At the RPA@r2SCAN level, RhIn2 (space group Fm-3m, no. 225) (remark: doubtful: it includes the strain energy of another functional's geometry) shows a ΔE relative to I4/mcm of 63.49 meV atom⁻¹. At the r2SCAN0 level, hexagonal La2O3 (space group P-3m1, no. 164) (uniaxially strained by +0.75% along [1-100]) shows a computed Eg of 6.31 eV. Experiment gives unstrained La2O3 (P-3m1) a band gap of 6.0 eV. At the DFT (r2SCAN) level, Heusler TaNi2Al shows a computed Eg of 0.00 eV. Experimentally, it has a band gap of 0 eV (Heusler, a metal, no gap). According to WC, MgAgAl4 (space group C2/m) has a mean atomic volume of 17.2 A^3/atom. According to rSCAN, MgBePb2As4 (space group I-4, no. 82) has a heat of formation of -0.18 eV atom⁻¹. At the DFT (PBEsol) level, SrScGa (space group P4/nmm, no. 129) shows a DOS near EF (about ±0.2 eV) of 0.457 states/eV per atom, a G_VRH of 21.54 GPa, an E_Hill of 54.80 GPa, a C11 of 73.84 GPa, a C12 of 11.08 GPa and a C13 of 32.60 GPa. According to DFT (PBEsol), ordered Mg0.4Zn0.4Cd0.2S0.4Te0.6 (space group Cm, no. 8) (remark: doubtful) has a direction-averaged optical dielectric constant of 6.804 and an orientationally averaged refractive index in the long-wavelength limit of 2.608. At the WC level, Zn3SSeTe (space group Imm2, no. 44) shows a mean atomic volume of 23.6 A^3/atom. According to PET-MAD-S 1.6 (machine-learned potential), ScCu4Cd (space group F-43m) (-2.4% biaxial strain in the (110) plane) has a mean atomic volume of 13.7 A^3/atom. At the LC-ωPBE level, Li2AgAl3Te6 (space group P31m, no. 157) shows a computed Eg of 5.43 eV. According to PET-OMat-S (machine-learned potential), CuInSn (space group P4/nmm) has a lowest zone-center optical phonon frequency (negative if imaginary) of 53.18 1/cm. At the PET-MAD-S 1.6+D3(BJ) (machine-learned potential) level, ordered RbCl0.25Br0.75 (space group Pm-3m, no. 221) (uniaxially strained by +2.4% along [110]) (remark: without LO-TO splitting) shows a highest Γ-point phonon frequency of 107 1/cm. At the DFT (LDA) level, Cs2NaAsBr2Cl4 (space group I4/mmm, no. 139) shows a mh* (harmonic average over directions) of 2.368 m_e, a G_VRH of 13.78 GPa, an E_Hill of 35.33 GPa, a highest Γ-point phonon frequency of the simulation cell of 272.1 1/cm, a Poisson's ratio (Voigt–Reuss–Hill average) of 0.282 and a vL (polycrystal) of 3.403 km s⁻¹. According to DFT (PBEsol), V5Ru3 (space group Cmmm) has a mean atomic volume of 13.0 A^3/atom. At the DFT (r2SCAN) level, ordered In0.2Ga0.8N (space group R3m, no. 160) shows a mh* (harmonic average over directions) of 0.482 m_e. According to DFT (PBEsol), Sr2CaBN3 (space group P4/mmm, no. 123) has a G_VRH of 26.09 GPa, an E_Hill of 70.23 GPa, a C11 of 151.3 GPa, a C12 of 40.12 GPa and a C13 of 50.44 GPa. According to DD-r2SCANH, KMg4Sb3 (space group R-3m, no. 166) (+2% (0001) biaxial strain) has a computed Eg of 1.48 eV. According to DFT (r2SCAN), SrZrAg2Zn2 (space group P-3m1) has a computed Eg of 0.00 eV. According to hybrid DFT (HSE06), Ir3In2Al (space group P4/mmm, no. 123) (+1.2% (001) biaxial strain) has a lowest zone-center optical phonon frequency (negative if imaginary) of 64.57 1/cm. At the vdW-DF level, SrZnO2 (space group R-3m) (-1% biaxial strain in the (10-10) plane) shows a mean atomic volume of 19.7 A^3/atom. In experiments on unstrained SrZnO2 (Pnma), the volume is 13.90 Å³/atom (diffraction). At the BEEF-vdW level, β-MoNi4 shows a mean atomic volume of 11.8 A^3/atom. When it is measured, the volume is 11.66 Å³/atom (diffraction). According to DSH, InAl3Ga3P4Sb3 (space group Cm, no. 8) (under biaxial strain of +3% in the (001) plane, other dimensions fixed) has a computed minimum vertical band gap of 0.962 eV. According to DFT (PBEsol), ScTiAu2 (space group P4/mmm, no. 123) has an ωp (basal plane) of 4.867 eV, a ħω_p,c of 3.290 eV, an orientation-averaged ρλ product of 9.727 10⁻¹⁶ Ω m², a ρλ figure of merit for basal-plane transport of 8.177 10⁻¹⁶ Ω m², a bulk resistivity × MFP, c direction of 15.67 10⁻¹⁶ Ω m² and a Poisson's ratio (Voigt–Reuss–Hill average) of 0.379. According to SOGGA11, ReGaSi (space group P4/nmm, no. 129) has a computed Eg of 0.31 eV.